LAK predicts that Li2O6OsTa (R3) (remark: doubtful: it includes the strain energy of another functional's geometry) has a formation energy from the elements of -2.3 eV/atom.
rSCAN predicts that PbSn (P2/c) (remark: doubtful: it includes the strain energy of another functional's geometry) has a formation energy from the elements of 0.1 eV/atom.
PET-OMAD-S (machine-learned potential) gives TiRh2CuAl8 (Cmmm) a formation energy from the elements of -0.3 eV/atom.
PBE gives Co10Ga3La (Fmm2) a formation energy from the elements of -0.2 eV/atom.
PBE+U gives SrNiCO4 (Ccc2) a formation energy from the elements of -2.1 eV/atom.
PBE predicts that ordered In0.25Ga0.75Sb0.25As0.75 (Pmm2) has a formation energy from the elements of -0.2 eV/atom.
PET-MAD-S 1.6 (machine-learned potential) predicts that W2NbCN2 (Pm) has a formation energy from the elements of -0.4 eV/atom.
SevenNet-l3i5 (machine-learned potential) predicts that ordered Zr0.25Ti0.75Si (Pmmm) has a formation energy from the elements of -0.5 eV/atom.
LAK gives N2ScY (C2/m) (remark: doubtful: it includes the strain energy of another functional's geometry) a formation energy from the elements of -1.9 eV/atom.
PBEsol gives a sheet of YSb3Te6 a formation energy from the elements of -0.4 eV/atom.
rSCAN gives Al2B2S7Sr (R32) a formation energy from the elements of -1.1 eV/atom.
PBEsol predicts that C3PbSi2 (P3m1) has a formation energy from the elements of 0.5 eV/atom.
PBEsol gives cubic perovskite PTO (Pmmm initial structure) a formation energy from the elements of -2.3 eV/atom. When PbTiO3 (P4mm) is measured, the formation enthalpy is -2.468 eV/atom (single crystal, 298 K, Knudsen effusion mass spectrometry with DSC heat capacities).
PBE gives CGe2Sn3 (P3m1) a formation energy from the elements of 0.5 eV/atom.
PBE+U gives CrO8RbTi3 (Cm) a formation energy from the elements of -3.1 eV/atom.
r2SCAN gives Ge2LuMgY (Cmmm) (remark: doubtful: it includes the strain energy of another functional's geometry) a formation energy from the elements of -0.8 eV/atom.
r2SCAN gives AlAsPTl (Pmm2) a formation energy from the elements of -0.3 eV/atom.
SevenNet-l3i5 (machine-learned potential) gives Ti5Al2C3 (R-3m) a formation energy from the elements of -0.8 eV/atom.
PBE+U predicts that CoKO4Sb (R-3) has a formation energy from the elements of -1.7 eV/atom.
PBE gives Na2Nb2O3S3 (R3) a formation energy from the elements of -1.6 eV/atom.
BLYP gives Sn4ZnS5 (I4/mmm) a formation energy from the elements of -0.5 eV/atom.
PBE predicts that Bi2ScAlO6 (P4/mmm) has a formation energy from the elements of -2.0 eV/atom.
PET-OMat-S+D3(BJ) (machine-learned potential) gives BiSb3S3Te3 (R3m) a formation energy from the elements of -0.2 eV/atom.
SevenNet-0+D3(BJ) (machine-learned potential) gives Ga2InO6Y (P-3m1) a formation energy from the elements of -2.3 eV/atom.
rSCAN predicts that strontium chromium rhenium oxide (Fm-3m) (remark: doubtful: it includes the strain energy of another functional's geometry) has a formation energy from the elements of -2.4 eV/atom.
LDA predicts that AuFeOS (Cmme) (remark: doubtful: it includes the strain energy of another functional's geometry) has a formation energy from the elements of -0.3 eV/atom.
PBE predicts that NdO3Ru (Pm-3m) has a formation energy from the elements of -1.9 eV/atom.
PBE gives ordered Hf0.5Ti0.5O2 (P2_1/m) a formation energy from the elements of -3.3 eV/atom. In experiments on HfTiO4 (orthorhombic alpha-PbO2 type, disordered, Pbcn), the formation enthalpy is -2034 kJ/mol (powder, 298 K, oxide-melt solution calorimetry with tabulated oxide enthalpies).
LDA predicts that ordered Ba0.5Sr0.5Hf0.5Zr0.5O3 (Pmmm) (remark: doubtful: it includes the strain energy of another functional's geometry) has a formation energy from the elements of -3.7 eV/atom.
LDA gives CoMnTe4Zr12 (P-62m) a formation energy from the elements of -0.6 eV/atom.
MS2 gives ordered Sn0.5Ge0.5 (P3m1) (remark: doubtful: it includes the strain energy of another functional's geometry) a formation energy from the elements of 0.1 eV/atom.
PET-OMat-S (machine-learned potential) predicts that Ag5Al3 (C2) has a formation energy from the elements of -0.1 eV/atom.